First-principles data

Formula  Symmetry  Case  Functional  Remark  net magnetic moment μ [μ_B/atom]  expt.
MnGe₂O₅  P1̄  -  hybrid DFT (HSE06)  not the ground state  0.62  -
Hf₂VS₆  R3̄  (0001) biaxial strain, ε = +1.5%  r2SCAN+D3(BJ)  -  0.11  -
MnSnSe₄  P2/m  moments aligned ↑↑↓↓  r2SCAN+rVV10  -  0.00  -
MnRhNi₆  Fmmm  -  DFT-PBEsol  -  0.93  -
Lu2Os2O7  Fd-3m  -  rSCAN  doubtful: the run may have ended in a false, metastable or unconverged electronic or spin state  0.03  -
Mn₃AlTe₆  Pm  at 4.5 gigapascals  DFT (r2SCAN)  -  1.00  -
O  P41212  at 6 GPa  rVV10  -  0.97  -
Ni₂SiO₄  Fd3̄m  uniaxially strained by -1.5% along [111]  hybrid DFT (HSE06)  -  0.57  -
Ti3IrCo2  P-3m1  +3% uniaxial strain along [1-100], other dimensions held  DFT-PBEsol  -  0.40  -
Ti₃Cu₂In₃  P6̄2m  +1.6% (0001) biaxial strain, out-of-plane dimension fixed  DFT-PBEsol  -  0.02  -
CuZn₂P₂O₈  P1̄  (100) biaxial strain, ε = -3.6%  GAM  -  0.08  -
CaCu₃SiGe₃O₁₂  R3̄  -  hybrid DFT (HSE06)  -  0.15  -
Mn₄HgS₄Te  Cm  -  DFT (r2SCAN)  -  2.00  -
MnRhCoGe  F4̄3m  -  AM05  -  1.25  saturation moment per atom = 1.225 μB (LiMgPdSn-type (Y-type) cubic Heusler, 5 K, vibrating sample magnetometry up to 50 kOe)
Hf4Ru3Co  Pmmm  -  MS0  -  0.16  -
Ba₂IrCuO₆  I4/m  +3% (100) biaxial strain, out-of-plane dimension fixed  hybrid DFT (HSE06)  doubtful  0.00  -
FeCo₄Ni₈  C2/m  at 6 gigapascals  DFT (r2SCAN)  -  1.20  -
Rb₂MnCl₆  Fm3̄m  moments aligned ↑↑↓↓  hybrid DFT (HSE06)  -  0.00  -
Fe₂NiB₂  P4/mbm  -  DFT (r2SCAN)  -  0.98  -
RuPd₃Co₂  P3m1  -  DFT-PBEsol  -  0.60  -
L12 UIn₃  -  -  AM05+SOC  not the ground state  0.58  -
Na₂AlFeO₄  P2/m  -  mTASK  -  0.00  -
Mn₂S₃  R3̄c  at 3 gigapascals  DFT-PBEsol  -  0.00  -
Y₂Ir₂Co  Immm  -  PBEsol+SOC  -  0.22  -